DFT results

Q: What does SCAN give for HfTiC2 (P-6m2)?
A: The theoretical electronic band gap is 0.00 eV.

Task: estimate the GFN1-xTB (tight binding) result for Zr2SSe3 (P-3m1) (remark: doubtful: it relaxed to a cell whose proportions differ from the given one's by over 8%).
Answer: theoretical electronic band gap 0.00 eV

Q: What does B3LYP give for niobium dioxyfluoride (NbO2F) (P4/mmm)?
A: The theoretical electronic band gap is 2.67 eV.
As measured, NbO2F (alloy, Pm-3m) has a band gap of 3.2 eV.

Task: estimate the HSEsol result for a sheet of MoSSe (two layers, parallel, S over a hollow).
Answer: theoretical electronic band gap 1.37 eV

Task: estimate the GW (G₀W₀@PBE) result for Mo2SSe3 (P3m1).
Answer: theoretical electronic band gap 1.06 eV

Q: What does revPBE+D3(BJ) give for a sheet of gallium selenide (GaSe) (two layers, parallel, Se over a hollow)?
A: The theoretical electronic band gap is 1.54 eV.

Q: What does HSE06@PBE give for MgZnCd2Se4 (Pm) (1 + 1 superlattice)?
A: The theoretical electronic band gap is 1.83 eV.

Q: What does HSE06@PBE give for zincblende gallium phosphide (F-43m)?
A: The theoretical electronic band gap is 2.24 eV.
In experiments on GaP (F-43m), the band gap is 2.24 eV (300 K).

Task: estimate the PBE+D3(BJ) result for WMoSe2S2 (P-6m2) (2 + 2 superlattice).
Answer: theoretical electronic band gap 0.60 eV
Measurements on WMoSe2S2 (alloy, P63/mmc) find an optical gap of 1.74 eV (nanostructure, UV-Vis absorbance).

Q: What does r2SCAN0 give for Ge2SSe (Cm) (remark: doubtful: the step to a band edge, which was taken from another method's bands, may not hold here)?
A: The theoretical electronic band gap is 0.89 eV.
Experimentally, Ge2SSe (alloy, Pnma) has a band gap of 1.38 eV (polarised absorption and photoreflectance).

Task: estimate the r²SCAN result for a sheet of B2S2Te.
Answer: theoretical electronic band gap 0.00 eV

Task: estimate the GW (G₀W₀@PBE) result for CaMg2Sb2 (P-3m1).
Answer: theoretical electronic band gap 1.54 eV

Q: What does GLLB-SC give for Al2PAs (P-4m2)?
A: The theoretical electronic band gap is 2.24 eV.

Q: What does r²SCAN give for SnPtSSeTe2 (P3m1) (2 + 2 superlattice)?
A: The theoretical electronic band gap is 0.00 eV.

Q: What does HSE06@PBE give for InAlN2 (I-42d)?
A: The theoretical electronic band gap is 2.36 eV.
Measurements on Al0.5In0.5N (alloy, wurtzite, P63mc) find an optical gap of 2.56 eV (film, sputtered on sapphire, degenerate n-type 10^20-10^21 cm-3, Burstein-Moss shifted).

Task: estimate the GGA-PBEsol result for MgZnCd2Te4 (P-4m2) (1 + 1 superlattice).
Answer: theoretical electronic band gap 1.11 eV